Calculated properties

formula	space group	functional	remark	E_form [eV atom⁻¹]	measured
Al5NP3As	Imm2	PET-OMat-S (machine-learned potential)	-	-0.6	-
tantalum niobium vanadium carbide Ta3Nb2VC6	C2/m	r2SCAN+SOC	doubtful: it includes the strain energy of another functional's geometry	-0.7	-
Cs3TaS2Se2	Fmm2	r2SCAN meta-GGA	-	-1.4	-
Cu2GeSe3	Cmc21	DFT (PBEsol)	-	-0.2	Cu2GeSe3 (Cc): formation enthalpy = -170 kJ/mol (at 298 K, by electromotive force measurements)
In3Ga3P2Sb3As	P1	MACE-MPA-0+D3(BJ) (machine-learned potential)	-	-0.1	-
VCrGe2O8	Imm2	DFT-LDA	doubtful: it includes the strain energy of another functional's geometry	-2.3	-
YLuS3	Cmcm	HSE06 hybrid DFT	-	-2.3	-
corundum-type diindium trioxide	-	r2SCAN meta-GGA	-	-1.9	formation enthalpy = -925.92 kJ/mol (α, 298 K)
barium tin sulfide BaSnS3	Pnma	r2SCAN+D3(BJ)	-	-1.4	-
OsSi2	Cmce	DFT (PBEsol)	-	-0.5	formation enthalpy = -114.7 kJ/mol
CdZn3Se3Te	Imm2	DFT (PBEsol)	-	-0.5	-
cesium calcium fluoride Cs4CaF5	I4/m	SevenNet-l3i5 (machine-learned potential)	-	-2.8	-